DFT results

rev-vdW-DF2 run on Mo3WO12 (Cm), +2% biaxial strain in the (001) plane (remark: doubtful) finished: harmonic average of the effective mass of holes over crystal directions = 1.865 m_0
LDA run on cubic magnesium germanide, in the unit cell of Mg2Si finished: lowest zone-center optical phonon frequency (negative if imaginary) = 229.0 cm⁻¹
r2SCAN run on IrCo5 (P-62m) finished: bulk modulus K = 242 GPa
PBEsol run on Pd2Cu13 (P-1), -1.5% biaxial strain in the (001) plane finished: DOS near EF (about ±0.4 eV) = 0.325 states/eV per atom, elastic strain energy = 3.454 meV atom⁻¹, mean in-plane stress (negative in compression) = -3.061 GPa
PET-OMAD-S (machine-learned potential) run on Zr3TiAs4 (P3m1) finished: second-order elastic constant C44 = 117.2 GPa, Poisson's ratio (Voigt–Reuss–Hill average) = 0.276, longitudinal wave velocity of the polycrystalline aggregate = 5.530 km s⁻¹, speed of sound (shear waves, polycrystal) = 3.078 km s⁻¹, elastic Debye temperature θD = 381.9 K
MACE-MPA-0 (machine-learned potential) run on Hf2TaVSi4 (Pmm2) finished: volume per atom = 16 Å³ per atom
MS-PBEl run on VRhCoPd (Pmmm) (remark: doubtful) finished: DOS near EF (about ±0.2 eV) = 0.556 states/eV per atom, average Fermi velocity = 3.549 10⁵ m/s, spin polarization around the Fermi energy = -80.05 %, highest spin moment of any atom = 1.699 μB
PBEsol run on RuPd2NiSi4 (Pm) finished: formation energy = -0.6 eV per atom
PBEsol run on CSi4 (I4_1/amd) finished: formation energy = 0.2 eV per atom
LDA run on Rh4Sb4SeS3 (R3) finished: harmonic average of the effective mass of holes over crystal directions = 0.413 m_0
MACE-MPA-0 (machine-learned potential) run on Y4In2O (P21/m), -2% biaxial strain in the (001) plane finished: volume per atom = 26 Å³ per atom
r2SCAN+SOC run on inverse Heusler Fe2CoGe finished: net magnetization = 1.4 μB/atom [experiment: saturation moment per atom 1.25 μB (polycrystal, 5 K, SQUID magnetometry at 5 T)]